DFT results

compound	symmetry	system	lab value	method	remark	result
Ga2AlNAs2	Imm2	Te substituting for As (next to 4 Ga), 1 in 10	-	DFT-PBE	-	a 3.737 angstrom; b 3.882 angstrom; lattice parameter c 15.83 angstrom; mean distance between the dopant and its 4 nearest neighbours 2.655 angstrom; ΔV_atom/V_atom 2.292 %
La5Sn3I	#193	-	a = 9.673, c = 6.987 Å (diffraction)	DFT (r2SCAN)	-	a 9.789 angstrom; lattice parameter c 7.155 angstrom; calculated density 6.586 g/cm³; ⟨dNN⟩ 3.332 angstrom; mean interatomic distance between iodine and its 8 nearest neighbouring atoms 3.328 angstrom
beta′-AgZn	-	-	a = 3.162 Å (CsCl type (B2))	DFT (r2SCAN)	-	a 3.142 angstrom; calculated density 9.274 g/cm³; ⟨dNN⟩ 2.721 angstrom; mean interatomic distance between zinc and its 8 nearest neighbouring atoms 2.721 angstrom
In6Se5S	#8	-	-	r2SCAN+D3(BJ)	-	a 20.39 angstrom; b 3.998 angstrom; lattice parameter c 9.580 angstrom; calculated density 5.313 g/cm³; ⟨dNN⟩ 2.614 angstrom; conventional unit cell angle β 116.7 deg
ordered Cs0.25Rb0.75	#225	Sr_Cs defect, 1 in 8	-	DFT-PBEsol	-	a 11.25 angstrom; mean distance between the dopant and its 8 nearest neighbours 4.681 angstrom; ΔV_atom/V_atom -2.250 %
chalcopyrite CuAlS2	-	-	a = 5.323 Å, density = 3.47 g/cm³ (chalcopyrite)	DFT-PBE	-	a 5.348 angstrom; lattice parameter c 10.57 angstrom; calculated density 3.397 g/cm³; ⟨dNN⟩ 2.296 angstrom; min. internuclear distance 2.284 angstrom
Ga3PSb2	#156	Hg_Ga defect (site 6 of 6), 5.56% Hg	-	DFT-PBE	-	a 4.213 angstrom; lattice parameter c 21.06 angstrom; mean distance between the dopant and its 4 nearest neighbours 2.652 angstrom; ΔV_atom/V_atom 0.434 %
ordered Sn0.1Ge0.6Si0.3	#8	B_Si defect (site 1 of 3), 1 in 9	-	DFT-PBEsol	-	a 13.24 angstrom; b 3.934 angstrom; lattice parameter c 9.769 angstrom; mean distance between the dopant and its 4 nearest neighbours 2.098 angstrom; ΔV_atom/V_atom -3.125 %
Fe4Pt5Ni7	Cmm2	Ir substituting for Pt (site 4 of 4), 10% Ir	-	DFT-PBEsol	-	a 7.220 angstrom; b 7.388 angstrom; lattice parameter c 7.355 angstrom; mean distance between the dopant and its 12 nearest neighbours 2.572 angstrom; ΔV_atom/V_atom -0.309 %
β-SiC	-	-	a = 4.36 Å (β, cubic, 300 K), density = 3.2 g/cm³ (cubic, 298 K)	DFT-PBE	-	a 4.380 angstrom; calculated density 3.170 g/cm³; ⟨dNN⟩ 1.896 angstrom; shortest distance between non-H atoms 1.896 angstrom
NiAu	R-3m	-	-	DFT-PBE	-	a 2.811 angstrom; lattice parameter c 12.87 angstrom
InNbP2Br2	#6	-	-	PBE+D3(BJ)	-	a 6.030 angstrom; b 3.675 angstrom; lattice parameter c 6.712 angstrom; calculated density 4.807 g/cm³; ⟨dNN⟩ 2.532 angstrom; conventional unit cell angle β 94.03 deg
tetragonal PbTiO3	P4mm	-	a = 3.896 Å (perovskite cell, c/a 1.063), density = 7.9 g/cm³ (single crystal)	DFT-PBEsol	-	a 3.875 angstrom; lattice parameter c 4.190 angstrom; calculated density 7.997 g/cm³; ⟨dNN⟩ 1.999 angstrom; mean interatomic distance between titanium and its 5 nearest neighbouring atoms 1.929 angstrom
NbWS2Se2	#156	Cr_W defect, 1 in 4	-	rev-vdW-DF2	doubtful	a 3.299 angstrom; lattice parameter c 12.52 angstrom; mean distance between the dopant and its 6 nearest neighbours 2.422 angstrom; ΔV_atom/V_atom -1.025 %
Hf5S2Se8	P3m1	-	-	PBE+D3(BJ)	-	a 3.700 angstrom; lattice parameter c 30.09 angstrom
TiNbO4	#65	-	-	DFT-PBE	-	a 6.679 angstrom; b 6.818 angstrom; lattice parameter c 2.993 angstrom; calculated density 4.990 g/cm³; ⟨dNN⟩ 2.007 angstrom; mean interatomic distance between niobium and its 6 nearest neighbouring atoms 2.036 angstrom
ordered TiSi0.5Ge0.5	#47	Al_Ge defect, under -1.2% of biaxial strain in the (100) plane (on the ordered crystal's own axes), 1 in 8	-	DFT-PBE	-	a 3.722 angstrom; b 3.745 angstrom; lattice parameter c 4.393 angstrom; mean distance between the dopant and its 12 nearest neighbours 2.766 angstrom; ΔV_atom/V_atom 0.357 %
ordered In0.5Al0.5P	#156	-	-	DFT-PBE	-	a 4.041 angstrom; lattice parameter c 13.31 angstrom
TiMoN2	P3m1	V substituting for Mo (site 2 of 2), 1 in 8	-	DFT (r2SCAN)	-	a 2.868 angstrom; lattice parameter c 11.01 angstrom; mean distance between the dopant and its 6 nearest neighbours 2.155 angstrom; ΔV_atom/V_atom -0.750 %
Se2S	#5	-	-	PBE+D3(BJ)	-	a 6.900 angstrom; b 4.238 angstrom; lattice parameter c 4.902 angstrom; calculated density 4.404 g/cm³; ⟨dNN⟩ 2.270 angstrom; mean interatomic distance between selenium and its 2 nearest neighbouring atoms 2.351 angstrom
LaZnSbS	P4/nmm	Sr substituting for La, 1 in 8	-	DFT (r2SCAN)	-	a 4.667 angstrom; lattice parameter c 9.494 angstrom; mean distance between the dopant and its 4 nearest neighbours 2.887 angstrom; ΔV_atom/V_atom 0.898 %
CaMgH4	#11	-	-	DFT-PBE	-	a 5.864 angstrom; b 3.652 angstrom; lattice parameter c 6.110 angstrom; calculated density 1.765 g/cm³; ⟨dNN⟩ 2.016 angstrom; conventional unit cell angle β 100.3 deg
ordered GaP0.5Sb0.5	#156	Si_Sb defect, 1 in 9	-	DFT-PBE	-	a 4.090 angstrom; lattice parameter c 6.832 angstrom; mean distance between the dopant and its 4 nearest neighbours 2.403 angstrom; ΔV_atom/V_atom -2.040 %
ordered Ga0.2Al0.8As	#160	-	-	DFT-PBE	-	a 4.058 angstrom; lattice parameter c 49.63 angstrom; calculated density 3.888 g/cm³; ⟨dNN⟩ 2.482 angstrom; min. internuclear distance 2.479 angstrom